At the HISS level, Hf4TaW3Si4 (I-42m) (-2.25% biaxial strain in the (001) plane) shows a volume of 16 Å^3/atom.

At the B3LYP level, In6WO12 (R-3) (-1.5% biaxial strain in the (0001) plane) shows a calculated minimum direct band gap of 4.117 eV.

According to PBE0-1/3, Rb2VCl3F (Immm) (+1.6% uniaxial strain along [001]) (remark: not the ground state) has a calculated electronic band gap of 5.2 eV.

At the revTPSS level, Cd2SnPbSb4 (I-4) (remark: doubtful: it includes the strain energy of another functional's geometry) shows a ΔHf of 0.1 eV/atom.

According to LDA, Hf2ZrTiS4Se4 (P1) (remark: doubtful: it includes the strain energy of another functional's geometry) has a ΔHf of -1.4 eV/atom.

According to GAM, LaFeGa5 (P4/mmm) (remark: not the ground state; doubtful) has a softest optical mode frequency at q = 0 (negative if unstable) of 93.09 cm-1.

At the HSE level, Ba2PtO4 (Pbam) shows a unit cell dimension a of 6.430 Å, a unit-cell edge length b of 10.35 Å, a c-axis length of 3.369 Å, a calculated density of 7.906 g/cc and a mean distance to the closest neighbouring atom of 2.206 Å.

At the PET-OMat-S+D3(BJ) (machine-learned potential) level, Ba2SeH2 (I4/mmm) (-1% biaxial strain in the (100) plane) shows a strain energy Es of 1.200 meV/atom and an average in-plane stress (tensile positive) of -0.823 GPa.

According to GGA-PBEsol, Ag2GaInO4 (P-3m1) has a bulk elastic modulus of 135 GPa.

According to GGA-PBEsol, β-tin (-0.8% biaxial strain in the (100) plane) has a volume of 27 Å^3/atom. In the lab, unstrained Sn (I41/amd) shows a volume of 27.06 Å³/atom (298 K, diffraction).

According to HSE12, NiCo2Sn2 (P-6m2) (remark: not the ground state; doubtful: the run may have ended in a false, metastable or unconverged electronic or spin state) has a softest optical mode frequency at q = 0 (negative if unstable) of -194.3 cm-1.

At the r²SCAN level, Y2ZnIn (Fm-3m) (+1.5% biaxial strain in the (110) plane) shows a calculated density of 5.887 g/cc, a mean distance to the closest neighbouring atom of 3.174 Å, a smallest first-neighbour distance of yttrium of 3.171 Å, a largest Y–ligand distance in the first coordination shell of 3.231 Å and an εzz (z normal to the (110) plane) of -0.868 %.

At the GGA-PBEsol level, PdAuAgCu (I-4m2) shows a volume of 15 Å^3/atom.

At the GGA-PBEsol level, RbAgZnS2 (C2/c) (on the lattice of RbNaZnS2) (remark: doubtful) shows a mean electronic dielectric constant ε∞ of 6.054 and a directionally averaged long-wavelength refractive index of 2.460.

According to GGA-PBEsol, Y3Pd2Cu (P4/mmm) has a ΔHf of -0.6 eV/atom.

At the HSE06+BSE level, Rb3SO4F (P-43m) shows a binding energy of the lowest Q = 0 exciton of 1.532 eV and a refractive index at λ = 589 nm from the Bethe–Salpeter equation of 1.532.